Task: estimate the LDA result for SnPb2S3 (space group P2_1/m, #11) (remark: doubtful: it includes the strain energy of another functional's geometry).
Answer: heat of formation -0.55 eV per atom

Task: estimate the SevenNet-l3i5 (machine-learned potential) result for PtCs2C2 (space group P-3m1, #164).
Answer: heat of formation -0.13 eV per atom

Task: estimate the MACE-MPA-0 (machine-learned potential) result for InTe (space group R3m, #160) (remark: doubtful: it includes the strain energy of another functional's geometry).
Answer: heat of formation -0.34 eV per atom
When InTe (I4/mcm) is measured, the formation enthalpy is -71.2 kJ/mol, or -0.369 eV/atom (298.15 K, direct synthesis in a calorimetric bomb).

Q: What does PBE+D3(BJ) give for Hf3ZrSSe7 (space group Cm)?
A: The heat of formation is -1.38 eV per atom.